Computed values

Compound  Space group  Case  experiment  Method  Remark  Result
LaFeIn4  Pmma  -  -  PBE  -  highest spin moment of any atom 1.430 Bohr magnetons
NiAl  P213  -  -  PBE  -  near-Fermi-level density of states (DOS, window half-width ≈ 0.2 eV) 0.305 states/eV per atom
In2AlP2As  P3m1  (0001) plane strained biaxially by +1.5%  -  GFN1-xTB (tight binding)  -  cell volume per atom 25 Å³ per atom
Co2Ni3Si10  R-3m  +0.8% biaxial strain in the (0001) plane  -  PBEsol  -  cell volume per atom 13 Å³ per atom
GeBi2S2Te2  R3m  at 1 GPa  -  LDA  -  cell volume per atom 26 Å³ per atom
GeSb2S2Te2  -  sheet, +0.8% biaxial strain in its plane  -  HSE06@PBE  doubtful  electron affinity (EA) 5.3 eV
CaPbZr2O6  Pmm2  -  -  PBEsol  -  E_form -2.9 eV per atom
La2Ag3Cu3Al4  Amm2  +0.8% uniaxial deformation along [010]  -  r²SCAN  -  cell volume per atom 19 Å³ per atom
zinc-blende ZnSe  F-43m  -  volume 22.55 Å³/atom (diffraction)  LDA  -  cell volume per atom 22 Å³ per atom
HfTaNb2Si4  Pmmm  -  -  PW91  -  near-Fermi-level density of states (DOS, window half-width ≈ 0.2 eV) 0.466 states/eV per atom
Al2NP  P3m1  -  -  PBE  -  cell volume per atom 15 Å³ per atom
WSSe  P-6m2  ordered P-6m2 structure with 7% unlike-atom pairs  -  GFN1-xTB (tight binding)  -  energy per atom referenced to the P-6m2-ordered phase with 0% unlike pairs 4.911 meV atom⁻¹
VTaNbC3  P3m1  -  -  LDA (VWN)  -  electronic density of states at the Fermi level N(EF) 0.401 states/eV per atom
Al2InGaSe6  R3  -  -  SevenNet-0+D3(BJ) (machine-learned potential)  without LO-TO splitting  highest phonon wavenumber at q = 0 (without LO–TO splitting) 309 cm⁻¹
Li3PO4  I4/mmm  -  -  PBEsol  -  direction-averaged hole mass mh (harmonic mean) 1.402 m0
perovskite MgGeO3  -  -  -  PBEsol  -  maximum first-shell bond length around germanium 1.932 Å
Mg2Cd4ZnSe7  R3m  -  -  PBEsol  -  cell volume per atom 27 Å³ per atom
Zr5CuSn3  P63/mcm  +1.5% uniaxial strain along [0001]  -  r²SCAN  -  cell volume per atom 21 Å³ per atom
In2GaP3  P3m1  -  -  PET-MAD-S 1.6 (machine-learned potential)  -  bulk modulus B0 68 GPa
LiCdAuSn  F-43m  constrained to the LiInAuSn lattice  -  optB88-vdW  -  near-Fermi-level density of states (DOS, window half-width ≈ 0.2 eV) 0.290 states/eV per atom
Sc2AlN3  Immm  (001) plane strained biaxially by -3%  -  r2SCAN+rVV10  -  cell volume per atom 10 Å³ per atom
V4CN3  P3m1  -0.75% uniaxial deformation along [11-20]  -  r²SCAN  -  near-Fermi-level density of states (DOS, window half-width ≈ 0.2 eV) 0.667 states/eV per atom; strain energy 0.221 meV atom⁻¹; tension-positive uniaxial stress -0.900 GPa
In2NiF4  I4/mmm  -  -  r2SCAN+rVV10  not the ground state  magnetic moment 0.3 μB/atom
TiNiAl  Amm2  +2% uniaxial strain along [010]  -  PET-OMat-S (machine-learned potential)  -  strain energy 3.462 meV atom⁻¹; tension-positive uniaxial stress 3.888 GPa
RuPtPd2Si4  Pm  -  -  PBE  -  average distance from the Ru site to its 6 nearest neighbors 2.459 Å
cation-ordered wurtzite Zn3WN4  -  -3.6% (100) biaxial strain, out-of-plane dimension fixed  -  PBE0@PBE  -  computed direct gap Eg,dir 5.039 eV
Na6STeCl2  C2  -  -  PBE  -  E_form -1.2 eV per atom
alpha-Zr  P6_3/mmc  -  volume 23.28 Å³/atom (diffraction)  r²SCAN  -  cell volume per atom 24 Å³ per atom
CsNiCl3  P63/mmc  +2.4% uniaxial strain along [0001]  unstrained CsNiCl3 (P63/mmc): ordered moment 1.05 μB (for Ni, extrapolated to 0 K)  r²SCAN  -  highest spin moment of any atom 1.582 Bohr magnetons; strain energy 2.450 meV atom⁻¹; tension-positive uniaxial stress 1.376 GPa
RuCo  Pm  -  -  SevenNet-l3i5 (machine-learned potential)  -  E_form 0.2 eV per atom
PtNi3Si4  Pm  -3% uniaxial deformation along [010]  -  PBE  -  cell length a 5.332 Å; b lattice parameter 3.334 Å; unit-cell parameter c 5.836 Å; crystallographic density Dx 7.741 g/cm^3; mean nearest-neighbour distance 2.322 Å; shortest Pt–X distance (X in the first shell) 2.389 Å
RhCoAl2  P4/mmm  -0.75% uniaxial deformation along [100]  -  PBE  -  cell volume per atom 13 Å³ per atom